formula; symmetry; system; method; remark; result; observed
trigonal WMo2; P-3m1, no. 164; (0001) plane strained biaxially by +1%, remaining dimensions unchanged; DFT (LDA); -; "electronic DOS in a window of about ±0.2 eV centered on the Fermi energy 0.579 states/eV per atom; average electron speed at the Fermi level 7.455 10⁵ m/s; strain energy Es 6.011 meV/atom; half-trace of the in-plane stress tensor (compression negative) 6.496 GPa"; -
trigonal ordered ZnSe0.5Te0.5; P3m1, no. 156; -; HSEsol; -; calculated bandgap 1.41 eV; ZnSe0.5Te0.5 (alloy, F-43m): band gap 2.3 eV
tetragonal Pb2HgCl6; I4/mmm, no. 139; -; RPBE; -; calculated bandgap 0.85 eV; -
ZrPtSe4; -; 2D slab; DFT-PBEsol; -; electron affinity 4.91 eV; -
monoclinic Hg6Se3TeS2; P2, no. 3; -; DFT-r2SCAN; -; "volumetric mass density 8.221 g/cc; mean nearest-neighbour distance 2.487 angstrom; unit-cell parameter a 7.567 angstrom; b 4.390 angstrom; lattice constant c 10.01 angstrom; β (conventional cell) 97.43 degrees"; -
Ge5Si3; P3m1; +1.6% uniaxial strain along [1-100], other dimensions held; DFT-PBEsol; -; "strain energy Es 2.665 meV/atom; σ (uniaxial, tension positive) 2.451 GPa"; -
monoclinic CuNbO3; Cc, no. 9; -; DFT-r2SCAN; doubtful; average electron effective mass 1.49 mₑ; -
MnFePd3Ni3; Pmm2; +0.8% uniaxial strain along [001]; DFT-PBEsol; -; volume per atom 12.6 Å3/atom; -
cubic PbTiS3; Pm-3m, no. 221; under an applied pressure of 1.5 GPa; DFT-r2SCAN; -; volume per atom 21.2 Å3/atom; -
face-centered cubic rhodium metal; -; -; GFN1-xTB (tight binding); -; "longitudinal acoustic velocity (polycrystalline average) 5.065 km s⁻¹; transverse acoustic velocity vT in polycrystalline form 2.674 km s⁻¹; elastic-constant Debye temperature TD 367.3 K"; longitudinal speed of sound 6190 m/s, transverse speed of sound 3470 m/s, Debye temperature 480 K (low-temperature value)
orthorhombic Mg3PAs; Pmm2, no. 25; ε_biax = -1.5% in the (010) plane; HSEsol; -; calculated bandgap 1.70 eV; -
orthorhombic Ni2InSb; Immm, no. 71; -; PET-OMat-S (machine-learned potential); -; volume per atom 16.3 Å3/atom; -
tetragonal zirconium diselenide; P42/nmc, no. 137; -; DFT-HSE06; -; calculated minimum vertical band gap 1.259 eV; ZrSe2 (P-3m1): smallest direct gap 1.61 eV
CaBaHfZrO6; Pm; +3% uniaxial strain along [100]; DFT-r2SCAN; -; "strain energy Es 6.482 meV/atom; σ (uniaxial, tension positive) 5.058 GPa"; -
monoclinic HfZr2TaSe8; P2/m, no. 10; -; optB88-vdW; -; electronic DOS in a window of about ±0.4 eV centered on the Fermi energy 0.284 states/eV per atom; -
MnFeP2; Pmc21; -; DFT-PBEsol; -; volume per atom 11.0 Å3/atom; -